First-principles data

r2SCAN predicts that rhombohedral Cd3Zn2Se4Te (R3m) has a directionally averaged hole effective mass (harmonic mean) of 0.266 mₑ, a G_VRH of 18.27 GPa, a VRH Young's modulus of 49.05 GPa, a C11 of 78.06 GPa and a C12 of 37.05 GPa.
MACE-MPA-0 (machine-learned potential) predicts that monoclinic Cr2TaHfC4 (P2/m) (remark: not the ground state) has a formation energy from the elements of -0.34 eV atom⁻¹.
LAK predicts that tetragonal Pd4Al (I4/m) (in the unit cell of Ni4Al) has a near-Fermi-level density of states (DOS, window half-width ≈ 0.2 eV) of 0.370 states/eV per atom.
PBEsol gives C14 Laves phase TaCo2 (-1% biaxial strain parallel to (0001)) a mean atomic volume of 12.1 A^3/atom. Experimentally, unstrained TaCo2 (Fd-3m) has a volume of 12.59 Å³/atom (diffraction).
MACE-MPA-0 (machine-learned potential) gives monoclinic CoCuNi4Al8 (P2/m) a bulk modulus B0 of 141 GPa.
TASK predicts that orthorhombic SeO3 (selenium(VI) oxide) (Cmcm) has a calculated min. direct gap of 3.780 eV.
PBEsol predicts that In4AlPSb4 (Imm2) has a calculated band gap of 0.00 eV.
PET-MAD-S 1.6 (machine-learned potential) predicts that rhombohedral KAg2BiCl6 (R-3) has a formation energy from the elements of -1.19 eV atom⁻¹.
EAM (force field) gives trigonal TaMo4Ni (P3m1) (remark: without LO-TO splitting) a highest-frequency Γ mode without LO–TO splitting of 214 cm^-1.
WC gives trigonal Pb3SSeTe (P3m1) (remark: doubtful) a directionally averaged hole effective mass (harmonic mean) of 0.116 mₑ.
HSE06 gives ZrCoGe (Pnma) (+0.5% biaxial strain in the (001) plane) a calculated band gap of 0.00 eV.
r2SCAN gives cubic TaZn7 (Fm-3m) ([111] axis strained uniaxially by +1.5%) a near-Fermi-level density of states (DOS, window half-width ≈ 0.2 eV) of 0.253 states/eV per atom and a uniaxial tensile stress (negative in compression) of 2.232 GPa.
SevenNet-0 (machine-learned potential) gives ScMnIr4 (F-43m) (remark: not the ground state) a formation energy from the elements of -0.28 eV atom⁻¹.
HSE06@PBE predicts that a two-dimensional crystal of WSSe has a calculated min. direct gap of 2.177 eV.
BEEF-vdW predicts that K4Ca4AsP3 (P-1) (remark: doubtful: it includes the strain energy of another functional's geometry) has a formation energy from the elements of -0.83 eV atom⁻¹.
SG4 gives AlB2-type NbB2 (P6/mmm) (+1.2% biaxial strain in the (10-10) plane) a near-Fermi-level density of states (DOS, window half-width ≈ 0.2 eV) of 0.352 states/eV per atom, a ⟨vF⟩ of 8.049 10⁵ m/s, a strain energy Es of 5.145 meV atom⁻¹ and a half-trace of the in-plane stress tensor (compression negative) of 7.609 GPa.
LAK gives cubic Ba2ScBiO6 (Fm-3m) a formation energy from the elements of -2.70 eV atom⁻¹.
LDA gives tetragonal MnGe4S5 (I4) (in the unit cell of MnGe4Se5) a magnetic moment of 0.50 μB per atom.
PBEsol gives CsSbF4 (C2) a Debye temperature from elastic constants of 131.1 K.
PET-OMat-S (machine-learned potential) gives rhombohedral Pb3Si13 (R3m) (remark: without LO-TO splitting) a highest-frequency Γ mode without LO–TO splitting of 466 cm^-1.
r2SCAN predicts that rhombohedral Y2CoCuO6 (R-3) has a formation energy from the elements of -2.40 eV atom⁻¹.
MACE-MPA-0 (machine-learned potential) predicts that rhombohedral Y8AlSb3Te4 (R-3m) (remark: without LO-TO splitting) has a highest-frequency Γ mode without LO–TO splitting of 245 cm^-1.
LDA gives tetragonal Rb2HgSnSe4 (I-42m) a lowest zone-center optical phonon frequency (negative if imaginary) of 39.64 cm^-1.
MACE-MPA-0 (machine-learned potential) predicts that rhombohedral IrCo4Ni2 (R3m) has a mean atomic volume of 11.7 A^3/atom.
r2SCAN gives rhombohedral Au3NbS3Se (R3m) (in the unit cell of Ag3NbS3Se) a conduction-band effective mass of 0.24 mₑ.
N12 gives cubic LiTaPtZn (F-43m) (remark: without LO-TO splitting) a highest-frequency Γ mode without LO–TO splitting of 420 cm^-1.
PET-OMAD-S (machine-learned potential) predicts that orthorhombic V3CAs (Cmcm) has a G_VRH of 89.87 GPa, a VRH Young's modulus of 233.2 GPa, a ν (Hill average) of 0.297, an aggregate compressional wave velocity VP of 6.778 km/s, a transverse sound velocity vt of the polycrystalline aggregate of 3.639 km/s and a Debye temperature from elastic constants of 532.4 K.
LAK gives cubic mercuric telluride (F-43m) (-3% biaxial strain parallel to (110)) a mean atomic volume of 36.7 A^3/atom. Measurements on unstrained HgTe (F-43m) find a volume of 33.85 Å³/atom (diffraction).
LDA predicts that trigonal TiMoTaC3 (P3m1) (under 16 GPa) has a near-Fermi-level density of states (DOS, window half-width ≈ 0.2 eV) of 0.379 states/eV per atom.
HSE06 gives tetragonal CoNi4Fe3 (I4/mmm) (in the unit cell of CoPt4Fe3) a calculated band gap of 0.00 eV.
PBEsol0 predicts that monoclinic AlGaS2 (Cm) has a calculated band gap of 3.05 eV.
rev-vdW-DF2 predicts that trigonal HfSnSe2Te2 (P3m1) (under 6 GPa) has a mean atomic volume of 24.7 A^3/atom.